DFT results

tetragonal IrIn6 [P4/mmm, no. 123], at a pressure of 2 GPa by r²SCAN (remark: without LO-TO splitting) → highest Γ-point phonon frequency 167 cm-1
theta-manganese mononitride by rev-vdW-DF2+SOC → density of electronic states g(E) within roughly 0.4 eV on either side of the Fermi level 0.491 states/eV per atom, largest local spin magnetic moment μ_spin 3.109 Bohr magnetons, maximum magnitude of the site-projected orbital moment 0.003 Bohr magnetons; vs experimental value: MnN (θ, tetragonally distorted rocksalt, I4/mmm): ordered moment 3.3 μB (for Mn, 298 K, neutron powder diffraction)
trigonal Na2PdC2 [P-3m1, no. 164], -1.2% uniaxial strain parallel to [0001] by rMGGAC → theoretical minimum direct band gap 1.031 eV; vs experimental value: unstrained Na2PdC2 (P-3m1): smallest direct gap 2.09 eV (powder, diffuse reflectance)
epsilon-InSe [P-6m2], -1% uniaxial strain along [0001] by PET-MAD-S 1.6+D3(BJ) (machine-learned potential) → volume per atom 29.1 Å^3/atom